DFT results

r2SCAN+U gives Li₃NiF₅ (space group R3m, rhombohedral) a volume of 10 Å³ per atom.

PBE predicts that YCdSbTe (space group P3m1, trigonal) has a volume of 33 Å³ per atom.

r2SCAN gives NbMo (space group Cmmm) a volume of 17 Å³ per atom.

Experimentally, Rb2MnCl6 (Fm-3m) has a volume of 26.45 Å³/atom (diffraction). PBE predicts that vacancy-ordered double perovskite Rb2MnCl6 (space group Fm-3m) has a volume of 29 Å³ per atom.

PBE gives TbPt₂B (space group P6₂22, hexagonal) a volume of 17 Å³ per atom.

r2SCAN predicts that NaBaFe₂O₆ (space group Fm-3m, cubic) has a volume of 11 Å³ per atom.

PBE gives Ga2CrVO6 (space group R3) a volume of 10 Å³ per atom.

r2SCAN gives NaHfON (space group R-3m, rhombohedral) a volume of 13 Å³ per atom.

Experiment gives MoO2 (P42/mnm) a volume of 11.02 Å³/atom (diffraction). r2SCAN+U predicts that rutile MoO2 (space group P42/mnm) has a volume of 12 Å³ per atom.

r2SCAN+U predicts that Rb₃NiPd₂F₉ (space group P-3m1, trigonal) has a volume of 15 Å³ per atom.

r2SCAN+rVV10 gives Na₂CoS₂ (space group Ibam, orthorhombic) a volume of 20 Å³ per atom.

r2SCAN gives TlLuS2 (space group R-3m) a volume of 25 Å³ per atom.

r2SCAN predicts that IrSi₃P₃ (space group Cmc2₁, orthorhombic) has a volume of 17 Å³ per atom.

When P4O6 (P21/m) is measured, the volume is 16.60 Å³/atom (diffraction). r2SCAN+D4 predicts that P4O6 (space group Cmcm) has a volume of 16 Å³ per atom.

r2SCAN gives RhPtBi3Sb (space group Cm) a volume of 25 Å³ per atom.

In experiments on Rb4PbO3 (Pbca), the volume is 24.84 Å³/atom (diffraction). r2SCAN+rVV10 gives Rb₄PbO₃ (space group Pbca, orthorhombic) a volume of 24 Å³ per atom.